Calculated properties

GaNaSe2 (I-42d) by DFT (PBEsol) -> CBM effective mass 0.20 m_0
hexagonal Co3N, +0.75% uniaxial strain along [0001] by DFT (r2SCAN) (remark: without LO-TO splitting) -> highest optical phonon frequency at Γ 551 cm^-1
Zr4Ta4ZnAu3 (I4mm) by DFT (r2SCAN) (remark: without LO-TO splitting) -> highest optical phonon frequency at Γ 202 cm^-1
NiSe (R-3m) by DFT-LDA -> cell volume per atom 16.7 Å³/atom [experiment: NiSe (P63/mmc): volume 15.51 Å³/atom (diffraction)]
AlZnCuPd (P4mm) by DFT (PBEsol) -> lowest ω_opt(Γ) (< 0 if imaginary) 122.9 cm^-1, phonon-limited basal-plane resistivity at room temperature 6.620 μΩ cm, c-axis electron-phonon resistivity at room temperature 7.603 μΩ cm, total EPC strength λ 0.356, 300 K electron mean free path 13.64 nm
MgSiO3 post-perovskite by DFT (PBEsol) -> static k value 14.4 [experiment: MgSiO3 (phase not stated): static permittivity 6 (ceramic, at 1 MHz)]
CdMg6S7 (R3m) by r2SCAN+rVV10 -> formation energy per atom -1.57 eV/atom
In2Ba3As3P (C2), at 1 GPa by HISS -> calculated band-gap energy 1.80 eV
Ti4C3 (Cmmm) by vdW-DF2 (remark: doubtful: it includes the strain energy of another functional's geometry) -> formation energy per atom -0.83 eV/atom
AlInSc2N4 (Cmmm), -1% biaxial strain in the (100) plane by DFT (r2SCAN) -> cell volume per atom 10.8 Å³/atom
PtSrBaSi (R3m), on the lattice of BaSrPtGe by DFT-LDA -> electronic density of states near the Fermi level (within about 0.2 eV) 0.669 states/eV per atom, Fermi velocity averaged over the Fermi surface 2.596 10⁵ m/s
ZnGaZr4C2 (P-6m2) by PET-OMAD-S (machine-learned potential) (remark: without LO-TO splitting) -> highest optical phonon frequency at Γ 575 cm^-1
KTaO3 (Pm-3m), -2.4% uniaxial strain along [001] by GW (G0W0 from PBE) -> calculated band-gap energy 3.39 eV [experiment: unstrained KTaO3 (perovskite, Pm-3m): band gap 3.5 eV (approximate)]
Ga2Te5 (I4/m), +2.25% uniaxial strain along [100], other dimensions held by hybrid DFT (HSE06) -> calculated band-gap energy 1.65 eV [experiment: Ga2Te5 (I4/m): smallest direct gap 1.36 eV (film, optical absorption corrected for scattering)]
Pd4S (P-421c) by TASK -> electronic density of states near the Fermi level (within about 0.2 eV) 0.478 states/eV per atom
Au5Al (Cmmm) by HSE12s -> electronic density of states near the Fermi level (within about 0.2 eV) 0.251 states/eV per atom
BiKS2 (R3m) by PET-OMat-S+D3(BJ) (machine-learned potential) -> formation energy per atom -0.91 eV/atom
CaAuP (P63/mmc) by hybrid DFT (HSE06) (remark: doubtful: it includes the strain energy of another functional's geometry) -> formation energy per atom -0.93 eV/atom
ZnCs4P2 (R-3m), -1.6% biaxial strain in the (0001) plane by DFT (r2SCAN) (remark: without LO-TO splitting) -> highest optical phonon frequency at Γ 413 cm^-1
CuNiRh (P4mm) by BEEF-vdW -> cell volume per atom 12.7 Å³/atom
GaIn4AsSb4 (Imm2), -2.4% biaxial strain in the (001) plane by DFT (r2SCAN) (remark: without LO-TO splitting) -> highest optical phonon frequency at Γ 217 cm^-1
SnSiAs2 (I-42d) by DFT (PBEsol) (remark: doubtful: the cell is unstable against strain in DFT) -> C11 107.0 GPa, C12 68.94 GPa, C13 37.06 GPa, C33 39.16 GPa, C44 17.08 GPa
Al5PAs4 (I-4) by PET-OMAD-S (machine-learned potential) -> formation energy per atom -0.46 eV/atom
In4BiSb3 (P-43m), +2.4% uniaxial strain along [001] by optB88-vdW -> lowest ω_opt(Γ) (< 0 if imaginary) 22.19 cm^-1
HfZn3Mg3O8 (C2/m) by r2SCAN+D3(BJ) -> formation energy per atom -2.48 eV/atom
InNa2PS4 (I-42m) by DFT (r2SCAN) -> formation energy per atom -0.82 eV/atom
LaMgSi (I41md) by PET-OMAD-S (machine-learned potential) -> Hill-averaged shear modulus GH 39.40 GPa, isotropic Young's modulus in the Voigt–Reuss–Hill (VRH) scheme 97.29 GPa, C11 126.7 GPa, C12 18.46 GPa, C13 31.09 GPa, C33 137.3 GPa
Au2Pt (C2/m) by DFT (r2SCAN) -> shortest Au nearest-neighbour distance 2.843 angstrom, longest Au bond length in the first coordination shell 2.914 angstrom
K3RbN4F2 (Cm), at 15 GPa by AM05 -> electronic density of states near the Fermi level (within about 0.2 eV) 0.332 states/eV per atom
Ta2Si3C5 (P3m1), -0.75% uniaxial strain along [0001] by MS-B86bl -> cell volume per atom 11.9 Å³/atom
LaY3GePTe2 (Pm) by DFT (PBEsol) -> formation energy per atom -1.45 eV/atom
FeV3 (Pm-3n) by PET-OMat-S (machine-learned potential) -> lowest ω_opt(Γ) (< 0 if imaginary) 179.9 cm^-1